Calculated properties

MACE-MPA-0+D3(BJ) (machine-learned potential) gives ferroelectric thiourea (CH4N2S) (at 1 GPa) a V/N of 10 Å3/atom.
MACE-MPA-0 (machine-learned potential) predicts that VFe2Ni3 in P4/mmm has a V/N of 12 Å3/atom.
PBE gives Tb3VB5C2 in Cmcm a V/N of 11 Å3/atom.
HSE06 predicts that Mn2Au4Ag3 in C2/m has a V/N of 17 Å3/atom.
rVV10 gives C16H22O8 in P-1 a V/N of 9 Å3/atom. Experimentally, it has a volume of 9.77 Å³/atom (293 K, diffraction).
PBEsol gives Ga4AlN2As3 in R3m a V/N of 18 Å3/atom.
PBEsol predicts that Sn4Ge3Si3 in Imm2 (-3% biaxial strain in the (001) plane) has a V/N of 25 Å3/atom.
SevenNet-0 (machine-learned potential) gives Zr2NiS4 in Cm (-4.5% uniaxial strain along [010]) a V/N of 19 Å3/atom.
TM gives CdAuP in P63/mmc a V/N of 19 Å3/atom.
rev-vdW-DF2 gives platinum disulfide in R-3m a V/N of 22 Å3/atom. Measurements on PtS2 (P-3m1) find a volume of 18.26 Å³/atom (diffraction).
r²SCAN gives MnFeNi4Ga2 in P4/mmm a V/N of 12 Å3/atom.
PET-MAD-S 1.6 (machine-learned potential) predicts that InSbSe2 in C2/m has a V/N of 30 Å3/atom.
r²SCAN gives MgCdGe2As4 in C2 (I-4 ordering) a V/N of 25 Å3/atom.
r2SCAN+D3(BJ) predicts that SnGeS2Se2 in Cm (+1% biaxial strain in the (100) plane) has a V/N of 23 Å3/atom.
r²SCAN predicts that Fe2CoMn3Ni2 in R3m (remark: doubtful) has a V/N of 13 Å3/atom.
AM05 gives MgAg2GeS4 in I-42m a V/N of 22 Å3/atom.
PBEsol predicts that KVF2Cl2 in P4/mmm has a V/N of 20 Å3/atom.
rev-vdW-DF2 gives Zr4NiPd3Sn4 in Fmm2 a V/N of 21 Å3/atom.
PBEsol predicts that In2AlGaP2As2 in P2 has a V/N of 24 Å3/atom.
rev-vdW-DF2 gives manganese tribromide in R-3 (AFM stacking of FM (0001) layers) a V/N of 27 Å3/atom.
r²SCAN predicts that FePt2Zn in P4/mmm (biaxially strained by -1.2% in the (001) plane) has a V/N of 14 Å3/atom.
SevenNet-l3i5 (machine-learned potential) predicts that yttrium chloride in Pmmn has a V/N of 33 Å3/atom. Measurements on YCl3 (C2/m) find a volume of 31.05 Å³/atom (diffraction).
r²SCAN gives YPdAu4 in R3m a V/N of 19 Å3/atom.
HSE06 gives CsSbTe2 in R3m a V/N of 39 Å3/atom.
N12 gives Ti2Sn in P63/mmc a V/N of 18 Å3/atom. Experimentally, it has a volume of 17.81 Å³/atom (diffraction).
HSE06 predicts that VNi5 in F-43m has a V/N of 11 Å3/atom.
PBEsol gives SrBaHfVO6 in F-43m (FM spin arrangement) a V/N of 13 Å3/atom.
PBEsol gives CsCl-type AlY a V/N of 23 Å3/atom.
PET-MAD-S 1.6+D3(BJ) (machine-learned potential) gives bismuthinite (bismuth sulfide) (at 2 GPa) a V/N of 24 Å3/atom. In the lab, Bi2S3 (Pnma) at ambient pressure shows a volume of 25.35 Å³/atom (diffraction).
r²SCAN predicts that K2MgCl2I2 in I4/mmm (at 1 GPa) has a V/N of 31 Å3/atom.
PBEsol predicts that Zr3Fe2Cu in P4/mmm has a V/N of 16 Å3/atom.
PET-OMat-S (machine-learned potential) gives Ti2Al7 in Fmmm a V/N of 16 Å3/atom.